{"compound": "SrPd2P2", "space_group": "I4/mmm", "measured": "band gap 0 eV (ThCr2Si2 type, a metal, no gap)", "method": "LAK", "calculated E_g [eV]": 0.00}
{"compound": "Ga2AlB2N5", "space_group": "R3m", "method": "DFT-HSE06", "calculated E_g [eV]": 4.06}
{"compound": "Al2PAs", "space_group": "P-4m2", "method": "r2SCANh", "calculated E_g [eV]": 2.05}
{"compound": "Mg2Zn4TeSSe4", "space_group": "C2/m", "method": "HISS", "remark": "doubtful", "calculated E_g [eV]": 0.54}
{"compound": "double perovskite Ba2ScTaO6", "space_group": "Fm-3m", "measured": "band gap 4.66 eV (powder, diffuse reflectance)", "method": "DFT-HSE06", "calculated E_g [eV]": 4.70}
{"compound": "TiAlAg2", "space_group": "Cmcm", "method": "LAK", "calculated E_g [eV]": 0.00}
{"compound": "PdNi2Al", "space_group": "P4/mmm", "method": "r2SCAN+rVV10", "calculated E_g [eV]": 0.00}
{"compound": "TiSi2C3", "space_group": "P3m1", "system": "at 5 gigapascals", "method": "M06-2X", "calculated E_g [eV]": 3.78}
{"compound": "ZnHg3Te4", "space_group": "R3m", "system": "on the lattice of ZnCd3Te4", "method": "HSE12s", "calculated E_g [eV]": 0.39}
{"compound": "PbSnO3 (lead metastannate)", "space_group": "R-3c", "measured": "PbSnO3 (Fd-3m): band gap 2.8 eV (powder, UV-vis diffuse reflectance)", "method": "DSH", "calculated E_g [eV]": 3.54}
{"compound": "Bi2O2Se", "space_group": "I4/mmm", "system": "+3% biaxial strain in the (110) plane", "method": "B1WC", "calculated E_g [eV]": 1.16}
{"compound": "GdLaO2", "space_group": "C2/m", "method": "AM05+U", "calculated E_g [eV]": 0.00}
{"compound": "TiSeTe", "space_group": "P-3m1", "method": "OFR2", "calculated E_g [eV]": 0.00}
{"compound": "Nb2FePtSn2", "space_group": "I-42d", "system": "under biaxial strain of +1.5% in the (100) plane", "method": "r2SCAN+rVV10", "calculated E_g [eV]": 0.69}
{"compound": "Ba2HfZrN4", "space_group": "I-4", "method": "optB88-vdW", "calculated E_g [eV]": 2.18}
{"compound": "CeNI", "space_group": "P4/nmm", "method": "rVV10", "calculated E_g [eV]": 1.10}